Simulation summary

Task: estimate the rVV10 result for LuBi3O4Br4 (space group I4mm).
Answer: average volume per atom 21.3 Å³/atom

Q: What does DFT (PBEsol) give for Co2Al2Ge (space group C2/m)?
A: The average volume per atom is 13.2 Å³/atom.

Q: What does DFT-LDA give for Cu2GeSSe2 (space group Cmc2_1)?
A: The average volume per atom is 19.5 Å³/atom.

Task: estimate the DFT-LDA result for Cd2MgS2Te (space group P3m1).
Answer: average volume per atom 26.0 Å³/atom

Task: estimate the MS-PBEl result for BaCaPt2N2 (space group P-4m2).
Answer: average volume per atom 19.1 Å³/atom

In experiments on AuCu (P4/mmm), the volume is 14.39 Å³/atom (diffraction).
Task: estimate the SevenNet-l3i5 (machine-learned potential) result for AuCu (space group I4_1/amd).
Answer: average volume per atom 15.1 Å³/atom

Q: What does r2SCAN meta-GGA give for Mg4Pd2GaAl (space group P-6m2)?
A: The average volume per atom is 18.0 Å³/atom.

Task: estimate the rVV10 result for IrSeF (space group R3m).
Answer: average volume per atom 17.8 Å³/atom

Task: estimate the DFT (PBEsol) result for Cu2InBTe2Se2 (space group P1).
Answer: average volume per atom 22.5 Å³/atom

Task: estimate the HSE06 hybrid DFT result for Mg2Ag6B (space group Fm-3m).
Answer: average volume per atom 17.1 Å³/atom

Task: estimate the r2SCAN meta-GGA result for ordered Mg0.5Hg0.5Te (space group P-4m2) (+1% biaxial strain in the (001) plane).
Answer: average volume per atom 34.8 Å³/atom

Q: What does HSE06 hybrid DFT give for HgBe5S3Se3 (space group P3m1)?
A: The average volume per atom is 17.4 Å³/atom.

Task: estimate the PET-MAD-S 1.6+D3(BJ) (machine-learned potential) result for AsSeCl (space group P3m1) (at 1 GPa).
Answer: average volume per atom 23.0 Å³/atom

Task: estimate the optB88-vdW result for Sr2Pd3Ge (space group R-3m).
Answer: average volume per atom 20.8 Å³/atom

Q: What does r2SCAN meta-GGA give for Sn2Ge3S2Te3 (space group Cm) (+1% uniaxial strain along [100])?
A: The average volume per atom is 27.5 Å³/atom.

Experiment gives unstrained Ba5Ta4O15 (P-3m1) a volume of 14.23 Å³/atom (diffraction).
Task: estimate the r2SCAN meta-GGA result for hexagonal perovskite Ba5Ta4O15 (-0.8% uniaxial strain along [1-100]).
Answer: average volume per atom 14.3 Å³/atom

Task: estimate the PET-OMat-S (machine-learned potential) result for CaCu2P (space group I-4m2).
Answer: average volume per atom 18.4 Å³/atom

When SrAl2H2 (P-3m1) is measured, the volume is 16.75 Å³/atom (diffraction).
Task: estimate the HSE06 hybrid DFT result for SrAl2H2 (space group P-3m1).
Answer: average volume per atom 16.7 Å³/atom

Task: estimate the HSE06 hybrid DFT result for CaMgGe (space group P4/nmm).
Answer: average volume per atom 23.8 Å³/atom

Task: estimate the HSE06 hybrid DFT result for YInAl2N4 (space group I-4) (+3% biaxial strain in the (001) plane).
Answer: average volume per atom 13.2 Å³/atom

Q: What does HSE06 hybrid DFT give for BaSrGe (space group F-43m)?
A: The average volume per atom is 40.8 Å³/atom.

Q: What does SCAN+rVV10 give for Pb3Bi2Te6 (space group R-3m)?
A: The average volume per atom is 34.1 Å³/atom.

Q: What does r2SCAN+SOC give for NbWSi2C4 (space group P3m1)?
A: The average volume per atom is 11.8 Å³/atom.

Q: What does r2SCAN meta-GGA give for Sc2HfN (space group Immm) (-2.4% biaxial strain in the (001) plane)?
A: The average volume per atom is 17.5 Å³/atom.